{"formula": "WAs2 (tungsten arsenide)", "sg": "C2/m", "case": "Cl_As center (8-fold site), site fraction 1/24", "xc": "r²SCAN", "lattice parameter a [angstrom]": 9.073, "lattice parameter b [angstrom]": 3.345, "lattice parameter c [angstrom]": 7.746, "average of the 8 shortest interatomic distances from the doping site [angstrom]": 2.899, "ΔV/V (per-atom volumes) [%]": 0.382}
{"formula": "HfZr4MoN6 (hafnium zirconium molybdenum nitride)", "sg": "Pm", "case": "neutral V_N center (next to 1 Hf and 5 Zr), 24-site supercell, all Δμ = 0 relative to the elemental phases", "xc": "r²SCAN", "E_f [eV]": 3.58}
{"formula": "C4 Hf1 N1 Zr4", "sg": "I4/mmm", "case": "(110) surface plane, 9.3 Å thick layer", "xc": "r²SCAN", "E_vac − EF [eV]": 3.48}
{"formula": "In2S3", "sg": "Pbam", "case": "sheet, 1 layer", "xc": "HISS", "theoretical VBM–CBM gap [eV]": 3.33, "measured": "bulk In2S3 (I41/amd): band gap = 2.12 eV (powder, optical characterisation)"}
{"formula": "Rb2 Se2 Te1", "sg": "Cmc2_1", "xc": "HSE", "E_f [eV/atom]": -0.91}
{"formula": "KAuTe2 (potassium gold telluride)", "sg": "P4/mbm", "case": "(100) surface plane, 4.0 Å thick layer", "xc": "HSE", "⟨dNN⟩ [angstrom]": 2.901, "separation of the film's two opposite outermost atomic planes [angstrom]": 2.228, "minimum distance between any two atoms [angstrom]": 2.659}
{"formula": "Ca4YSe5 (calcium yttrium selenide)", "sg": "I4/mmm", "case": "(110) surface plane, 11.6 Å thick layer", "xc": "rev-vdW-DF2", "E_vac − EF [eV]": 2.72}
{"formula": "ZnBi2MnO6 (zinc bismuth manganese oxide)", "sg": "R3", "case": "neutral Zn_Bi center (site 1 of 2), 30-atom host supercell", "xc": "HSE", "average displacement of first-nearest-neighbor atoms away from the defect site [angstrom]": -0.130, "maximum atomic displacement in the host lattice [angstrom]": 0.348}
{"formula": "La2PbTiO6 (lanthanum lead titanium oxide)", "sg": "R3", "case": "F_O center (site 1 of 2), site fraction 1/24", "xc": "WC", "net magnetic moment of the simulation cell (spin only) [Bohr magnetons]": 1, "maximum site-projected spin moment [Bohr magnetons]": 0.432}
{"formula": "HfS3 (hafnium sulfide)", "sg": "P2_1/m", "case": "Ga_S center (site 2 of 3), site fraction 1/24", "xc": "r2SCAN+D3(BJ)", "energy of substitution [eV]": 1.49}
{"formula": "C2 N1 Ti3", "sg": "Immm", "case": "(010) surface plane, 4.3 Å thick layer", "xc": "HSE", "theoretical VBM–CBM gap [eV]": 0.00}
{"formula": "Ca3Pt7Cu2", "sg": "C2/m", "case": "neutral Ca vacancy (16-fold site), 36-atom cell, from the pure elements", "xc": "HSE", "remark": "doubtful: it includes the strain energy of another functional's geometry", "E_f [eV]": 3.27}
{"formula": "chalcopyrite AgInS2", "case": "Ti_In center, site fraction 1/10", "xc": "SCAN+rVV10", "net magnetic moment of the simulation cell (spin only) [Bohr magnetons]": 0.961, "maximum site-projected spin moment [Bohr magnetons]": 0.742}
{"formula": "ordered Hf0.5Zr0.5IrW", "sg": "Imm2", "xc": "HSE", "volume [Å^3/atom]": 17.3}
{"formula": "ordered Sr0.5Ca0.5TiO3", "sg": "I-42m", "case": "(100) surface plane, 8.1 Å thick layer", "xc": "MACE-MPA-0 (machine-learned potential)", "surface energy γ [J/m²]": 0.93}
{"formula": "Br4 Hg1 In1 Pb1 Tl1", "sg": "Cm", "xc": "MS0", "volume [Å^3/atom]": 34.6}
{"formula": "8H-SiC", "xc": "r2SCAN0", "theoretical widest gap in the density of states around EF [eV]": 3.639, "theoretical ε(lowest unoccupied) − ε(highest occupied) [eV]": 3.639, "measured": "band gap = 2.86 eV (8H, indirect, exciton gap)"}
{"formula": "Mg3 Pb5 S7 Se1", "sg": "Cm", "case": "neutral V_S center (site 4 of 7), 48-site supercell, all Δμ = 0 relative to the elemental phases", "xc": "r²SCAN", "remark": "doubtful", "E_f [eV]": 3.89}
{"formula": "TiCu3", "sg": "P63/mmc", "xc": "HSE", "theoretical VBM–CBM gap [eV]": 0.00}
{"formula": "Sr2LaTe3 (strontium lanthanum telluride)", "case": "film, in (11-20) orientation,, approximately 9 Å thick, {110} in cubic notation", "xc": "vdW-DF-cx", "remark": "doubtful", "E_vac − EF [eV]": 2.66}
{"formula": "intermetallic Pt6Ag5", "sg": "C2/m", "case": "(100) surface plane, 7.4 Å thick layer", "xc": "r²SCAN", "E_vac − EF [eV]": 5.30}
{"formula": "SnTiO3 (tin titanium oxide)", "sg": "P-1", "case": "Ga_Sn center, site fraction 1/6", "xc": "PET-OMat-S (machine-learned potential)", "energy of substitution [eV]": 0.77}
{"formula": "intermetallic NbSn2", "sg": "I4/mcm", "case": "(101) surface plane, 8.6 Å thick layer", "xc": "SCAN+rVV10", "E_vac − EF [eV]": 4.43}
{"formula": "ordered In0.5Al0.5Se", "sg": "R3m", "case": "neutral O_i center, 28-atom host supercell", "xc": "AM05", "theoretical widest gap in the density of states around EF [eV]": 0.200, "theoretical ε(lowest unoccupied) − ε(highest occupied) [eV]": 0.000}